PET-MAD-S 1.6 (machine-learned potential) predicts that NaCl-type calcium telluride (-1% uniaxial deformation along [001]) has a lowest zone-center optical phonon frequency (negative if imaginary) of 155.0 cm^-1.

MACE-MPA-0 (machine-learned potential) gives Pb₂BiTaO₆ (#148) (+1% uniaxial deformation along [11-20]) an energy relative to the unstrained structure of 0.384 meV atom⁻¹ and a uniaxial stress (+ tensile, − compressive) of 0.798 GPa.

revPBE predicts that RbInZr₂O₆ (#121) has an average electron effective mass of 0.45 m_e.

In the lab, MnPS3 (C2/m) shows a highest zone-centre phonon of 580.2 cm⁻¹ (monoclinic layered, single crystal, 300 K, Raman). rVV10 gives MnPS3 (C2/m) (remark: not the ground state; without LO-TO splitting) a top zone-centre optical mode of 526 cm^-1.